Calculated properties

Compound, Space group, Case, experiment, Method, Remark, Calculated energy band gap [eV]
zirconium tungsten niobium carbide (ZrWNbC3), P3m1, -, -, PBEsol+DMFT, -, 0.00
Ir-Ti-Al compound Ir3TiAl4, P2/m, with the lattice vectors of Ir3CuAl4, -, DFT-LDA, -, 0.00
Ta4MgC2As, P-6m2, -, -, hybrid DFT (HSE06), -, 0.00
Fe-Rh-Ni compound FeRhNi4, Amm2, (001) in-plane biaxial strain of +1%, -, DFT (PBEsol), -, 0.00
Mo-Mn-Ni compound MoMnNi2, I4/mmm, -, -, r2SCAN+rVV10, doubtful, 0.00
MgPb3S3Se, R3m, +4.5% biaxial strain in the (0001) plane, -, revPBE0, -, 1.70
Ag2TeBr6, R-3, "R-3-ordered, unlike-pair fraction 67%", -, r2SCAN+D3(BJ), -, 2.17
wurtzite HgS, -, -, HgS (P3221): band gap 2.0 eV, SCAN, -, 0.00
TaGe2, P6222, -, "band gap 0 eV (C40, a metal, no gap)", hybrid DFT (HSE06), -, 0.00
Mg-Pt-Ag compound Mg4Pt2Ag, R-3m, -, -, DFT (r2SCAN), -, 0.00
Be3ZnTe3S, Ima2, -, -, hybrid DFT (HSE06), -, 2.38
titanium tantalum chromium germanide (Ti4TaCrGe4), P3m1, -, -, GAM, -, 0.00
zirconium titanium oxide (ZrTiO4), P2/c, (010) in-plane biaxial strain of -2%, "unstrained ZrTiO4 (alloy, Pbcn): band gap 3.65 eV (diffuse reflectance at room temperature)", mBJ, -, 4.05
Ir-Ni compound Ir5Ni4, I4/mmm, -, -, DFT (PBEsol), -, 0.00
PbHg3S2Se2, Pmm2, Aem2 configuration, -, hybrid DFT (HSE06), -, 1.28
lanthanum yttrium lutetium oxide (La2Y3LuO9), P3m1, "[0001] axis strained by -3.6%, remaining dimensions unchanged", -, DFT (r2SCAN), -, 4.46